DFT results

Q: What does DFT-r2SCAN give for SrFeBi2O6 (R3) (+2% uniaxial strain along [0001])?
A: The volume is 14.8 Å³ per atom.

Task: estimate the DFT-PBEsol result for In<sub>2</sub>GaAlO<sub>6</sub> (Cm).
Answer: volume 11.6 Å³ per atom

Task: estimate the optB86b-vdW result for SnGe<sub>4</sub>Si<sub>7</sub> (P3m1).
Answer: volume 22.5 Å³ per atom

Q: What does SevenNet-l3i5 (machine-learned potential) give for RePdO<sub>4</sub> (P2<sub>1</sub>/c)?
A: The volume is 11.6 Å³ per atom.

In the lab, unstrained Mn2GeSe4 (Pnma) shows a volume of 23.35 Å³/atom (diffraction).
Q: What does MACE-MPA-0 (machine-learned potential) give for Mn<sub>2</sub>GeSe<sub>4</sub> (I-42m) (uniaxial strain ε = -2.4% along [001])?
A: The volume is 26.4 Å³ per atom.

Q: What does r²SCAN+SOC give for Mg<sub>4</sub>La<sub>2</sub>PtLi (Amm2)?
A: The volume is 24.6 Å³ per atom.

Q: What does DFT-r2SCAN give for Gd3Co2Zn (P4/mmm)?
A: The volume is 20.8 Å³ per atom.

Measurements on unstrained IrSn4 (I41/acd) find a volume of 22.66 Å³/atom (diffraction).
Task: estimate the DFT-PBEsol result for PtSn4-type IrSn<sub>4</sub> (-3.6% biaxial strain parallel to (010)).
Answer: volume 21.8 Å³ per atom

Q: What does DFT-r2SCAN give for VSn (I4/mmm)?
A: The volume is 19.1 Å³ per atom.

Task: estimate the MS2 result for ZrMnIrGe (F-43m).
Answer: volume 14.7 Å³ per atom

Task: estimate the r²SCAN+D3(BJ) result for WVS2Se2 (P-6m2).
Answer: volume 19.0 Å³ per atom

Task: estimate the r²SCAN+rVV10 result for VRuGa (P6<sub>3</sub>/mmc).
Answer: volume 13.5 Å³ per atom